{"compound": "distrontium iridium tetroxide", "space_group": "P-62m, no. 189", "method": "HSE", "calculated minimum direct band gap [eV]": 1.45, "observed": "Sr2IrO4 (layered perovskite, K2NiF4-derived, I41/acd): smallest direct gap 0.43 eV (single crystal, 10 K, spectroscopic ellipsometry)"}